DFT results

Compound, Symmetry, System, measured, Method, Result
orthorhombic indium monosulfide, -, "Cr_In center, 1 in 16", -, GGA-PBEsol, length of lattice vector a 3.990 angstrom; unit-cell edge length b 11.08 angstrom; cell length c 3.959 angstrom; mean dopant-site bond length (CN = 4) 2.395 angstrom; relative change in mean atomic volume -5.156 %
lead tin selenide (PbSnSe₂), P2/m, "S_Se center (site 4 of 4), 1 in 16", -, GGA-PBEsol, length of lattice vector a 8.471 angstrom; unit-cell edge length b 6.005 angstrom; cell length c 9.485 angstrom; mean dopant-site bond length (CN = 6) 2.949 angstrom; relative change in mean atomic volume -0.635 %
tin titanium niobium sulfide (SnTiNb₂S₈), Cm, -, -, r²SCAN+D3(BJ), length of lattice vector a 13.05 angstrom; unit-cell edge length b 3.450 angstrom; cell length c 12.13 angstrom; density 4.171 g cm⁻³; average nearest-neighbor distance 2.456 angstrom; cell angle beta (conventional cell) 117.5 °
C15 NbCo₂, -, "Mg_Nb center, 1 in 8", -, r²SCAN, length of lattice vector a 6.776 angstrom; mean dopant-site bond length (CN = 16) 2.831 angstrom; relative change in mean atomic volume 4.650 %
Li6UO6, R-3m, -, "a = 8.338, c = 7.352 Å (diffraction)", HSE, length of lattice vector a 8.343 angstrom; cell length c 7.338 angstrom
CsHSe, R3m, -, -, GGA-PBEsol, length of lattice vector a 5.608 angstrom; cell length c 10.69 angstrom; density 3.642 g cm⁻³; average nearest-neighbor distance 2.073 angstrom; minimum interatomic distance 1.483 angstrom
B2 TiRu, Pm-3m, "Cd substituting for Ti, 1 in 16", -, r²SCAN, length of lattice vector a 3.074 angstrom; mean dopant-site bond length (CN = 8) 2.745 angstrom; relative change in mean atomic volume 0.715 %
ordered SnSe₀.₂₅Te₀.₇₅, Cmmm, "P_Se center, 1 in 4", -, r²SCAN, length of lattice vector a 8.876 angstrom; unit-cell edge length b 12.52 angstrom; cell length c 4.397 angstrom; mean dopant-site bond length (CN = 6) 2.884 angstrom; relative change in mean atomic volume -1.407 %